CuErBaS3 [Cmcm, orthorhombic]; r2SCAN shifted to the HSE06 gap; RI (long-wavelength limit) 2.41; high-frequency dielectric constant ε∞ 5.80; n(589 nm) 2.54; long-wavelength refractive-index anisotropy 0.071; Δn(589 nm) 0.080; photon energy hν at the 1 per micron onset of direct absorption 2.75 eV
CaIn2TiO6 [R3]; r²SCAN; stiffness coefficient c15 12.0 GPa
SnZrGe [Cmcm, orthorhombic]; r²SCAN; volume-normalised absorption cross-section of a small spherical particle in water over 400–700 nm 9.7 μm²/μm³; volume-normalised absorption cross-section of a small spherical particle in water over 700–1350 nm 4.1 μm²/μm³
C14H11ClF3N [P-1, triclinic]; r2SCAN+rVV10; volume 10.1 Å³ per atom
In3NiCa3Ge2 [P-62m, hexagonal]; r²SCAN; real relative permittivity (n² − k²) at 633 nm 1.2; imaginary part of the dielectric function at 633 nm 29
CeCaK2Te4 [P2/m, monoclinic]; r2SCAN+rVV10; electron mass parallel to the b-axis 14 mₑ
PbBaSi2O6 [Cmcm, orthorhombic]; r²SCAN; electron effective mass 0.89 mₑ
HfU2S6 [C2/m, monoclinic]; r2SCAN+rVV10; nearest-neighbour Hf–S distance 2.53 Å; nearest-neighbour U–S distance 2.68 Å
Zn3Au2NiZr3 [P-62m, hexagonal]; r²SCAN; stiffness coefficient c11 193 GPa; stiffness coefficient c12 101 GPa; stiffness coefficient c13 130 GPa; stiffness coefficient c33 145 GPa; stiffness coefficient c44 71.9 GPa
Sn3Ba2Sb [Fmmm, orthorhombic]; r²SCAN; ⟨V_Bader⟩(Ba) 30.9 Å^3; ⟨V_Bader⟩(Sn) 39.0 Å^3; ⟨V_Bader⟩(Sb) 41.8 Å^3
PuK2RbO5 [Immm, orthorhombic]; r²SCAN; electron effective mass along a 2.1 mₑ; electron mass parallel to the b-axis 20 mₑ
InZnAu6 [P4/mmm, tetragonal]; r²SCAN; ⟨V_Bader⟩(Au) 18.9 Å^3; ⟨V_Bader⟩(Zn) 11.7 Å^3; ⟨V_Bader⟩(In) 15.4 Å^3
PuCsSeS [R3m, rhombohedral]; r2SCAN+rVV10 shifted to the HSE06 gap; RI (long-wavelength limit) 2.25; high-frequency dielectric constant ε∞ 5.05; n(589 nm) 2.45; long-wavelength refractive-index anisotropy 0.199; Δn(589 nm) 0.383; photon energy hν at the 1 per micron onset of direct absorption 2.32 eV
YNiAl [P-62m]; r²SCAN; nearest-neighbour Ni–Al distance 2.51 Å; nearest-neighbour Y–Ni distance 2.84 Å
Ti2ZnCaO6 [C2/c, monoclinic]; r2SCAN shifted to the HSE06 gap; refractive index (589 nm, 24° from c) 1.93; n (λ = 589 nm, E at 49° to a) 1.97; refractive index along the b axis at 589 nm 1.98
IrDyGe2 [Immm, orthorhombic]; r²SCAN; modulus of rigidity 60.9 GPa; E-modulus 159 GPa; Poisson ratio (ν) 0.31; crystallographic density Dx 11 g/cm^3; bulk modulus under hydrostatic loading 136 GPa; universal anisotropy index A^U 0.53
Hf2Mn5B4 [Fmmm]; r²SCAN; stiffness coefficient c11 376 GPa; stiffness coefficient c12 113 GPa; stiffness coefficient c13 40.8 GPa; stiffness coefficient c22 300 GPa; stiffness coefficient c23 151 GPa; stiffness coefficient c33 301 GPa
MoThTe2O9 [C2/c, monoclinic]; r²SCAN; volume 15.0 Å³ per atom [experiment: volume 14.87 Å³/atom (293 K, diffraction)]
W4Ta3 [I4/mmm, tetragonal]; r²SCAN; average net Bader charge per Ta atom 0.49 e; average net Bader charge per W atom -0.37 e
Mn4VTa3 [P4/mmm, tetragonal]; r²SCAN; average net Bader charge per Ta atom 0.64 e; average net Bader charge per V atom 0.65 e; average net Bader charge per Mn atom -0.64 e
CuAsTe [Pnma, orthorhombic]; r²SCAN; unscreened Drude ħω_p 1.79 eV; lowest principal unscreened plasma frequency 1.72 eV; lowest plasmon energy ħω_pl 17.03 eV; total solar absorptance of an opaque surface 59 %; visible light transmission (VLT) through a 10 nm film 34 %; width of the hyperbolic region 0.00 eV
Be4IrCr [F-43m, cubic]; r²SCAN; magnetic moment per atom 0.50 μB/atom
CuRh2Ni9 [P4/mmm, tetragonal]; r²SCAN; Vzz at the Rh nucleus -0.66 ×10²¹ V/m²; asymmetry parameter of the electric field gradient at Rh 0.00; Vzz at the Cu nucleus 1.38 ×10²¹ V/m²; asymmetry parameter of the electric field gradient at Cu 0.00; Cu quadrupolar coupling constant CQ (absolute value) 7.35 MHz; highest ν_NQR(Cu) 3.67 MHz
Ca2FeReO6 [P21/c]; r2SCAN+U; Vzz at the Ca nucleus -2.22 ×10²¹ V/m²; asymmetry parameter of the electric field gradient at Ca 0.24; Ca quadrupolar coupling constant CQ (absolute value) 2.19 MHz; highest ν_NQR(Ca) 0.467 MHz; Vzz at the Fe nucleus 13.4 ×10²¹ V/m²; asymmetry parameter of the electric field gradient at Fe 0.27
Al3Ru4Fe [P4/mmm, tetragonal]; r²SCAN; magnetic moment per atom 0.00 μB/atom
Al2FeCa2HSi4BO16 [P-1, triclinic]; r2SCAN+U shifted to the HSE06 gap; photon energy hν at the 1 per micron onset of direct absorption 6.02 eV; calculated onset energy in excess of the band gap Eg 2.00 eV; photon energy hν at the 10 per micron onset of direct absorption 7.59 eV; optical absorption coefficient for vertical transitions at a wavelength of 589 nm 0.00 per μm; limiting efficiency of a 0.5-micrometre-thick solar cell based on the direct absorption spectrum 0.0 %
IrGdSr2O6 [C2/m, monoclinic]; r²SCAN; on-site magnetic moment m_Gd 6.81 μ_B; on-site magnetic moment m_Ir -0.85 μ_B
CuAu4Zn7 [P-1]; r²SCAN; Cu 3d partial density of states at the Fermi level per eV per Cu atom 0.060; Au 5d partial density of states at the Fermi level per eV per Au atom 0.056; Zn 3d partial density of states at the Fermi level per eV per Zn atom 0.005
C3H10Mn2N2Se2 [Cmc2_1, orthorhombic]; r2SCAN+rVV10; mh* (∥ c) 4.0 mₑ; hole effective mass along b 12 mₑ
AuCuF4 [I4/mcm, tetragonal]; r²SCAN; reflectance at a wavelength of 450 nm 5 %; reflectance at a wavelength of 550 nm 10 %; reflectance at a wavelength of 633 nm 13 %; reflectance at a wavelength of 650 nm 12 %
Co3YLa5 [C2/m, monoclinic]; r²SCAN; nearest-neighbour La–Co distance 2.64 Å; nearest-neighbour Y–Co distance 2.72 Å
half-Heusler SnIrTi; r²SCAN; real relative permittivity (n² − k²) at 633 nm 21; imaginary part of the dielectric function at 633 nm 31